First-principles data

PdAuIn4 [No. 123], (101) face, 7.4 Å thick by PBEsol => calculated E_g 0.00 eV
Co2CuAl4 [No. 139], (110) face, 9.8 Å thick by r²SCAN+rVV10 => calculated E_g 0.00 eV
CaRhP [No. 198], (001) face, 12.3 Å thick by HSE06 => calculated E_g 0.00 eV
ZrTiO4 [P-421m], (100) surface, 7.1 Å film by HSE06 => calculated E_g 4.31 eV [measured: bulk ZrTiO4 (alloy, Pbcn): band gap 3.65 eV (diffuse reflectance at room temperature)]